Computed values

When Ta2Mo3 in R-3m is calculated with GGA-PBEsol, the volume is 16.2 Å³ per atom.
We ran DFT-LDA on calcite-type cadmium carbonate and found that its volume is 11.0 Å³ per atom. In the lab, CdCO3 (R-3c) shows a volume of 11.39 Å³/atom (diffraction).
When NbCo2Al in P4/mmm is calculated with GGA-PBEsol, the elastic constant C13 is 158.3 GPa, the elastic constant C33 is 318.5 GPa, the elastic constant C44 is 122.5 GPa, the Drude plasma energy (mean over directions) is 5.285 eV, the Drude plasma energy (in the basal plane) is 5.245 eV and the Drude plasma energy (along c) is 5.367 eV.
When HfNbC in R3m is calculated with GGA-PBEsol, the energy of formation is -0.59 eV per atom.